Calculated properties

NiAs-type IrSn [P63/mmc], (10-10) surface, 13.8 Å film by DFT-r2SCAN (remark: doubtful: it includes the strain energy of another functional's geometry) -> surface energy 1.33 J/m2
(100)-oriented FeSbAs surface [Pmn21, No. 31], 4.5 Å slab by DFT-PBEsol (remark: doubtful) -> density of states within about 0.2 eV of the Fermi level 1.168 states/eV per atom
W2GaCuO8 [P2, No. 3], neutral W-site vacancy (6-fold site), 24-atom supercell, referenced to the pure elements by DFT-r2SCAN (remark: doubtful: it includes the strain energy of another functional's geometry) -> formation energy 12.26 eV
ReRbN2F2 [C2/c, No. 15] by PET-MAD-S 1.6 (machine-learned potential) -> volume 17.4 Å³/atom
(100)-oriented ordered CdS0.6Te0.4 surface [I-4m2, No. 119], 6.6 Å slab by PBE+D4 (remark: doubtful: it includes the strain energy of another functional's geometry) -> surface energy 0.46 J/m2
Si4GeC3 [P-43m, No. 215], substitutional P on the C site, substitution level 1/12 by SevenNet-l3i5 (machine-learned potential) -> substitution energy -0.24 eV
Ag4BrI3 [P3m1], Te substituting for I (site 1 of 3), 1 in 12 by PBE+D3(BJ) (remark: doubtful) -> net spin moment of the cell 0.300 μB, largest spin moment on one atom 0.062 μB
TiPtSi2, (010) film, about 9 Å thick (on the ordered crystal's own axes), with Al for the outermost Si by DFT-r2SCAN -> work function 4.61 eV
RuOsAs4 [P2/m, No. 10], neutral As-site vacancy (next to 1 As, 2 Os and 1 Ru), 24-site supercell by B3LYP (remark: doubtful) -> net spin moment of the cell 0.000 μB, largest spin moment on one atom 0.000 μB
TiBrCl [P4/nmm] by HSEsol -> largest spin moment on one atom 1.740 μB
ordered TaMoAs0.5P1.5 [Cm, No. 8], neutral Mo-site vacancy (site 1 of 2), 24-site supercell by DFT-r2SCAN -> density of states within about 0.4 eV of the Fermi level 0.323 states/eV per atom
Ge2SiN4 [P21/m], (010) surface, 6.0 Å film by vdW-DF-C09 -> theoretical smallest direct gap 1.377 eV
alpha-magnesium antimonide, neutral Sb-site vacancy, 45-atom supercell, Mg-rich conditions by PET-OMAD-S+D3(BJ) (machine-learned potential) -> formation energy 1.24 eV
α-MoSi2 [I4/mmm], (001) surface, 7.8 Å film by PET-OMAD-S (machine-learned potential) -> surface energy 2.39 J/m2
Ge11Si [P3m1, No. 156] by DFT-PBE (remark: doubtful: it includes the strain energy of another functional's geometry) -> formation energy 0.01 eV/atom
ordered Mg0.5Cd0.5Te [P3m1, No. 156], neutral Mg-site vacancy, 36-atom supercell, referenced to the pure elements by BLYP (remark: doubtful: it includes the strain energy of another functional's geometry) -> formation energy 3.01 eV
nickel arsenide (NiAs), (11-20) thin film, about 7 Å thick, with iron in place of the outermost nickel by DFT-PBEsol -> net magnetic moment 0.34 μB/atom
(100)-oriented Pb3SSeTe surface [I4mm, No. 107], 8.7 Å slab by DFT-PBEsol -> ionization energy 4.65 eV
(11-20)-oriented Al2BAs3 surface [P3m1, No. 156], 3.8 Å slab by HSE06@PBE -> ionization energy 5.86 eV
Mo2Si3C5 [Imm2, No. 44] by DFT-PBEsol -> theoretical band gap 0.00 eV
NbSiC2 [P63mc, No. 186], neutral interstitial H, 32-site supercell by DFT-PBEsol (remark: doubtful: the average over energy may be far from the value at the Fermi level itself, and can even change the other way) -> density of states within about 0.4 eV of the Fermi level 0.385 states/eV per atom
ordered Ba0.5Sr0.5HfO3 [Cmcm, No. 63] by DFT-HSE06 -> theoretical band gap 5.36 eV
(100)-oriented ordered Mg0.8Cd0.2S surface [I-4m2, No. 119], 8.1 Å slab by r²SCAN+rVV10 (remark: doubtful: it includes the strain energy of another functional's geometry) -> surface energy 0.72 J/m2
PtCoO2 [R-3m], (11-20) surface, 5.6 Å film by DFT-r2SCAN -> theoretical band gap 0.00 eV; vs lab value: bulk PtCoO2 (delafossite 3R, R-3m): band gap = 0 eV (metallic, no gap)
GeS [R3m], (11-20) surface, 22.6 Å film by DFT-PBEsol -> electron affinity 4.14 eV; vs lab value: GeS (Pnma): electron affinity = 4.11 eV (photoemission ionisation energy minus band gap)
(110)-oriented ordered Ta0.5Nb0.5N surface [Cmc21, No. 36], 4.1 Å slab by vdW-DF-cx -> work function 2.77 eV
ordered Hf0.25Zr0.75O2 [Amm2, No. 38], substitutional Nb on the Zr site (site 2 of 2), substitution level 1/6 by LAK -> net spin moment of the cell 1 μB, largest spin moment on one atom 0.776 μB
ScPdZnAl [F-43m] by DFT-PBE -> elastic constant C44 57.55 GPa, Poisson's ratio (Hill average) 0.358, longitudinal speed of sound in a polycrystal 4.987 km/s, transverse speed of sound in a polycrystal 2.344 km/s, elastic Debye temperature 309.6 K
(11-20)-oriented GeSi3C3Sn surface [P3m1, No. 156], 6.7 Å slab by PET-MAD-S 1.6 (machine-learned potential) -> surface energy 1.08 J/m2
TiGeSb, (100) thin film, ≈7-Å-thick layer by DFT-PBE -> work function 4.16 eV
(010)-oriented WTi surface [Cmmm, No. 65], 11.4 Å slab by PET-OMAD-S (machine-learned potential) -> surface energy 2.41 J/m2
ZnMg2O3, (001) thin film, roughly 9 Å in thickness, a {110} face of the cubic parent, outermost magnesium substituted with calcium by DFT (LDA) -> theoretical band gap 1.43 eV